Compound; Space group; Case; Functional; Remark; Result; measured
CdCs2F2Cl2; #123; -; PET-MAD-S 1.6+D3(BJ) (machine-learned potential); -; "stiffness matrix element C44 0.46 GPa; Hill-averaged Poisson ratio 0.373"; -
rock-salt ZrN; Fm-3m; -; DFT-PBE; -; stiffness matrix element C44 123.9 GPa; C44 = 138 GPa (295 K, neutron scattering)
Hg2PF; #160; -; SevenNet-l3i5 (machine-learned potential); -; stiffness matrix element C44 2.98 GPa; -
CaFe2ZrO6; R3; -; CHGNet 0.3.0 (machine-learned potential); doubtful: it relaxed to a cell whose proportions differ from the given one's by over 8%; "stiffness matrix element C44 45.98 GPa; Hill-averaged Poisson ratio 0.331; polycrystalline P-wave velocity 6.270 km/s; v_t (polycrystal) 3.155 km/s; Θ_D (elastic) 459.3 K"; -
AlGaPSb; #156; -; DFT-PBEsol; -; stiffness matrix element C44 27.39 GPa; -
elemental tantalum (Ta); #229; -; PBE+rVV10L; -; stiffness matrix element C44 79.39 GPa; C44 = 82.6 GPa (cubic, single crystal, 298 K)
rutile TiO2; P42/mnm; -; CHGNet 0.3.0 (machine-learned potential); -; "stiffness matrix element C44 92.44 GPa; Hill-averaged Poisson ratio 0.300; polycrystalline P-wave velocity 8.777 km/s; v_t (polycrystal) 4.694 km/s; Θ_D (elastic) 708.4 K"; C44 = 124 GPa, Poisson's ratio = 0.27 (rutile, ceramic, fully dense), longitudinal speed of sound = 9.26 km/s (Voigt-Reuss-Hill average of measured elastic constants), transverse speed of sound = 5.4 km/s (rutile, single crystal), Debye temperature = 778 K (rutile, 295 K, calorimetric, specific heat)
CoRuB2; #119; -; PET-OMat-S (machine-learned potential); -; stiffness matrix element C44 97.56 GPa; -
Hg2Zn3S2Se3; R3m; -; Stillinger-Weber (force field); -; "stiffness matrix element C44 24.22 GPa; Hill-averaged Poisson ratio 0.327; polycrystalline P-wave velocity 4.050 km/s; v_t (polycrystal) 2.051 km/s; Θ_D (elastic) 238.4 K"; -
TiVN2; #164; -; MACE-MPA-0 (machine-learned potential); -; "stiffness matrix element C44 134.6 GPa; Hill-averaged Poisson ratio 0.297; polycrystalline P-wave velocity 9.267 km/s; v_t (polycrystal) 4.979 km/s; Θ_D (elastic) 787.2 K"; -
TiInAs2; #156; -; PET-OMat-S (machine-learned potential); -; "stiffness matrix element C44 7.50 GPa; Hill-averaged Poisson ratio 0.429; polycrystalline P-wave velocity 3.635 km/s; v_t (polycrystal) 1.284 km/s; Θ_D (elastic) 144.7 K"; -
GaIn2P2Sb; #156; -; PET-OMAD-S (machine-learned potential); -; stiffness matrix element C44 21.50 GPa; -
AlB4N5; R3m; -; SevenNet-0 (machine-learned potential); -; "stiffness matrix element C44 134.6 GPa; Hill-averaged Poisson ratio 0.277; calculated Vickers hardness (empirical relation) 27.84 GPa; polycrystalline P-wave velocity 13.23 km/s; v_t (polycrystal) 7.348 km/s; Θ_D (elastic) 1285 K"; -
NiCo3Cu4; #123; -; EAM (force field); -; stiffness matrix element C44 97.42 GPa; -
GaB2As2Sb; #156; -; PET-OMAD-S (machine-learned potential); -; "stiffness matrix element C44 51.54 GPa; Hill-averaged Poisson ratio 0.242; calculated Vickers hardness (empirical relation) 8.520 GPa; polycrystalline P-wave velocity 5.445 km/s; v_t (polycrystal) 3.175 km/s; Θ_D (elastic) 400.5 K"; -
TaSiC2; P63mc; -; MACE-MPA-0 (machine-learned potential); -; stiffness matrix element C44 39.09 GPa; -
tantalum monophosphide (TaP); #109; -; DFT-PBEsol; -; "stiffness matrix element C44 120.1 GPa; Hill-averaged Poisson ratio 0.262; polycrystalline P-wave velocity 5.821 km/s; v_t (polycrystal) 3.304 km/s; Θ_D (elastic) 438.9 K"; -
Ga2O3; R-3c; on the lattice of Al2O3; PET-MAD-S 1.6 (machine-learned potential); -; stiffness matrix element C44 131.2 GPa; -
AlCuNi; #156; -; EAM (force field); doubtful: it relaxed to a cell whose proportions differ from the given one's by over 8%; stiffness matrix element C44 20.82 GPa; -
Al2InSb2As; #156; -; PET-OMat-S (machine-learned potential); -; "stiffness matrix element C44 24.65 GPa; Hill-averaged Poisson ratio 0.271; calculated Vickers hardness (empirical relation) 3.926 GPa; polycrystalline P-wave velocity 4.277 km/s; v_t (polycrystal) 2.399 km/s; Θ_D (elastic) 256.2 K"; -
Ga5InAs3P3; #156; -; PET-OMat-S+D3(BJ) (machine-learned potential); -; stiffness matrix element C44 33.47 GPa; -
TaZrHfO6; #156; -; MACE-MPA-0 (machine-learned potential); -; stiffness matrix element C44 161.2 GPa; -
RbCs2Br3; #139; -; SevenNet-l3i5 (machine-learned potential); -; stiffness matrix element C44 1.12 GPa; -
hafnium(III) nitride (HfN); #225; in the unit cell of InN; DFT-PBE; -; "stiffness matrix element C44 97.26 GPa; Hill-averaged Poisson ratio 0.231; polycrystalline P-wave velocity 5.063 km/s; v_t (polycrystal) 2.996 km/s; Θ_D (elastic) 420.5 K"; "unstrained HfN (Fm-3m): C44 = 150 GPa (295 K, neutron scattering), Poisson's ratio = 0.28 (sound velocity); unstrained HfN (NaCl type, Fm-3m): Debye temperature = 291 K (298 K, diffraction, X-ray Debye-Waller factors)"